* rhombohedral Ca4Ga2Al in R-3m, rhombohedral: LDA cell volume per atom 26 Å3/atom
* CuH4WNS4 in I-4: r2SCAN+D3(BJ) cell volume per atom 16 Å3/atom
* WMo2S2Se4 in Cm: r2SCAN+D3(BJ) cell volume per atom 20 Å3/atom
* laitakarite (Bi4Se3): LDA cell volume per atom 29 Å3/atom; vs expt.: volume = 30.08 Å³/atom (diffraction)
* antiperovskite Ba3SnO in Pm-3m: vdW-DF3-opt1 cell volume per atom 31 Å3/atom; vs expt.: volume = 32.34 Å³/atom (diffraction)
* alpha-CuInSe2, -1.6% uniaxial strain along [110]: PBEsol cell volume per atom 24 Å3/atom; vs expt.: unstrained CuInSe2 (I-42d): volume = 24.29 Å³/atom (diffraction)
* BaMgSi in P4/nmm: r2SCAN cell volume per atom 28 Å3/atom; vs expt.: volume = 27.88 Å³/atom (diffraction)
* tetragonal BeMg3Se4 in I-42m, tetragonal: MS-B86bl cell volume per atom 24 Å3/atom
* tetragonal MgHg4S5 in I-4m2, tetragonal: BLYP+D3(BJ) cell volume per atom 25 Å3/atom
* tetragonal YLuZnIn in I4/mmm, tetragonal: SOGGA cell volume per atom 23 Å3/atom
* tetragonal Y2Sc2CSb2 in I4/mmm, tetragonal: r2SCAN cell volume per atom 23 Å3/atom
* rhombohedral Zn2HgO3 in R-3m, rhombohedral: r2SCAN+D3(BJ)-ATM cell volume per atom 12 Å3/atom
* AlIn2GaPSb3 in Pm: r2SCAN+D3(BJ) cell volume per atom 29 Å3/atom
* GaSb: PBEsol cell volume per atom 29 Å3/atom
* tetragonal Hg2GeSiAs4 in I-4, tetragonal: rev-vdW-DF2 cell volume per atom 26 Å3/atom
* monoclinic Cu2ScInW4O16 in C2, monoclinic: SevenNet-0+D3(BJ) (machine-learned potential) cell volume per atom 12 Å3/atom